crystal & space group & system & method & remark & calculated E$_{gap}$ [eV] & observed \\
\hline
zinc blende ZnS & F$\bar{4}$3m, #216 & - & GW (G0W0 from PBE) & - & 3.5 & band gap 3.6 eV (sphalerite, at Γ) \\
Na$_2$ZnSe$_2$ & P2$_1$/c, #14 & - & HSE06@PBE & - & 2.6 & Na2ZnSe2 (Ibam): band gap 2.9 eV (powder, diffuse reflectance) \\
CdHgH3F & Amm2 & - & DFT-r2SCAN & - & 1.6 & - \\
HfZrBr$_4$Cl$_4$ & P2, #3 & +3% uniaxial strain along [100] & HSE06@PBE & - & 4.3 & - \\
ZnPbSe$_2$ & P4mm, #99 & - & SCAN & - & 0.0 & - \\
TaMnCoAl & F$\bar{4}$3m, #216 & - & PW91 & - & 0.2 & - \\
cubic CsPbBr$_3$ & - & -1% uniaxial strain along [110] & DFT-PBE & - & 1.7 & - \\
NaLiAs$_2$F$_{12}$ & R$\bar{3}$m, #166 & at 4.5 GPa & DFT-PBE & - & 5.1 & - \\
GaAlNAs & R3m, #160 & +0.75% biaxial strain in the (0001) plane & DFT-PBEsol & - & 0.0 & - \\
YAl3N4 & Pm-3m & on the lattice of ScAl3N4 & HSEsol & - & 2.9 & - \\
Ge$_5$Sn$_7$ & P3m1, #156 & - & DFT-HSE06 & doubtful: the k-points may have missed a band edge, or a crossing of bands & 0.4 & - \\
Mg$_3$Zn$_5$S$_8$ & Pm, #6 & +2% biaxial strain in the (100) plane & HSE06@PBE & - & 3.3 & - \\
W$_2$S$_3$Se & Cm, #8 & at 4 GPa & PBE0@PBE & - & 1.7 & - \\
ScNbSn$_4$ & I422, #97 & -0.75% biaxial strain in the (110) plane & optB88-vdW & - & 0.0 & - \\
h-BN & - & -1.6% uniaxial strain along [11-20] & SCAN & doubtful: the cell may not be fully relaxed & 4.0 & unstrained BN (hexagonal, P63/mmc): band gap 6.4 eV (approximate) \\
Ge$_2$OF$_5$ & C2/m, #12 & - & DFT-PBEsol & - & 3.2 & - \\
NaLiC2 & Imm2 & +1% biaxial strain in the (010) plane & DFT-PBE & - & 3.5 & - \\
Pb$_4$SSe$_3$ & R$\bar{3}$m, #166 & +1% uniaxial strain along [11-20] & DFT-PBEsol & doubtful: the gap is so narrow that the bands may be crossed or inverted & 0.1 & - \\
Ge$_8$SSe$_7$ & Cm, #8 & +2.4% biaxial strain in the (001) plane, other dimensions held & rev-vdW-DF2 & - & 1.0 & - \\
14H-SiC & - & - & HSE06@PBE & - & 2.7 & SiC (4H, P63mc): band gap 3.3 eV (indirect) \\
CsVBr$_3$ & P6$_3$/mmc, #194 & spins alternating (0001) planes & DFT-PBE & - & 1.7 & - \\
MgGeN$_2$ & R3m, #160 & +0.75% biaxial strain in the (0001) plane & DFT-PBEsol & doubtful: the gap is so narrow that the bands may be crossed or inverted & 0.1 & MgGeN2 (Pna21): band gap 4.28 eV (film, optical transmittance) \\
Co$_3$Mn & Pm$\bar{3}$m, #221 & - & DFT-r2SCAN & doubtful & 0.0 & - \\
TiNbCu$_3$ & I4mm, #107 & +1.5% biaxial strain in the (001) plane & DFT (LDA) & - & 0.0 & - \\
SnPtS$_2$Se$_2$ & Pm, #6 & - & DFT-PBEsol & - & 0.0 & - \\
As$_2$Se$_3$ & C2/m, #12 & - & RPBE+D3 & - & 0.6 & As2Se3 (phase not stated): optical gap 1.78 eV (single crystal, 298 K, photon energy where absorption coefficient is 100 cm-1) \\
GeHf$_2$O$_6$ & C2, #5 & +3.6% biaxial strain in the (100) plane, other dimensions held & HSE06@PBE & - & 5.9 & - \\
In$_3$GaO$_6$ & R$\bar{3}$, #148 & R-3 order with 12% unlike pairs & HSE06@PBE & - & 2.6 & - \\
K2NiF4-type Sr$_2$SnO$_4$ & I4/mmm, #139 & +1.6% biaxial strain in the (110) plane & DFT-PBEsol & - & 2.6 & unstrained Sr2SnO4 (Cmce): optical gap 4.6 eV (roughly, at an unstated temperature, by optical absorption) \\
delafossite-type CuTaN$_2$ & - & -3% uniaxial strain along [1-100] & revPBE & - & 0.4 & unstrained CuTaN2 (delafossite, R-3m): band gap 1.5 eV (powder, diffuse reflectance) \\
Ta$_2$O$_5$ & Pmmn, #59 & +1.5% uniaxial strain along [010] & GLLB-SC & doubtful: the cell may not be fully relaxed & 4.5 & unstrained Ta2O5 (phase not stated): band gap 4.0 eV (approximate) \\
Pb$_2$Cd$_2$SeTe$_3$ & Pmmm, #47 & - & HSE03 & - & 0.0 & - \\